{"formula": "Lu2O2S (lutetium oxysulphide)", "sg": "P-3m1", "xc": "MACE-MPA-0 (machine-learned potential)", "volume [Å³ per atom]": 15.3}
{"formula": "Zn2GaAl2", "sg": "I4/mmm", "xc": "HSE06", "volume [Å³ per atom]": 18.2}
{"formula": "AgCuTl2S4", "sg": "I-42m", "case": "+1.2% isotropic strain within the (001) plane", "xc": "r²SCAN", "volume [Å³ per atom]": 24.0}
{"formula": "TiNi2Si2", "sg": "P4/mbm", "xc": "PET-OMat-S (machine-learned potential)", "volume [Å³ per atom]": 12.3}
{"formula": "WMo2", "sg": "Cmme", "xc": "r²SCAN", "volume [Å³ per atom]": 15.7}
{"formula": "ordered Hf0.75Ti0.25P", "sg": "P3m1", "case": "under 5 GPa", "xc": "MACE-MPA-0 (machine-learned potential)", "volume [Å³ per atom]": 16.6}
{"formula": "ScPdAuSn", "sg": "F-43m", "xc": "PET-MAD-S 1.6 (machine-learned potential)", "volume [Å³ per atom]": 18.5}
{"formula": "BaMn2Sb2", "sg": "I4/mmm", "case": "+2% uniaxial strain parallel to [100]", "xc": "MACE-MPA-0 (machine-learned potential)", "remark": "not the ground state", "volume [Å³ per atom]": 26.4}
{"formula": "Pb4SeTe3", "sg": "P4/mmm", "xc": "PBEsol", "volume [Å³ per atom]": 32.3}
{"formula": "LiLuNiSn", "sg": "F-43m", "xc": "LDA", "volume [Å³ per atom]": 15.6}
{"formula": "AgGeSb", "sg": "P63mc", "xc": "r²SCAN-L", "volume [Å³ per atom]": 23.8}
{"formula": "BaWO3", "sg": "Pm-3m", "xc": "r²SCAN", "volume [Å³ per atom]": 13.2}
{"formula": "InGaB4N6", "sg": "Cm", "xc": "r²SCAN", "volume [Å³ per atom]": 9.8}
{"formula": "CsK2Br3", "sg": "Immm", "xc": "rev-vdW-DF2", "volume [Å³ per atom]": 40.3}
{"formula": "MnRu2Sn", "sg": "Fm-3m", "xc": "OFR2", "remark": "not the ground state", "volume [Å³ per atom]": 14.6}
{"formula": "cubic cadmium(II) selenide", "sg": "F-43m", "lab value": "CdSe (P63mc): volume = 28.05 Å³/atom (diffraction)", "xc": "OFR2", "volume [Å³ per atom]": 28.2}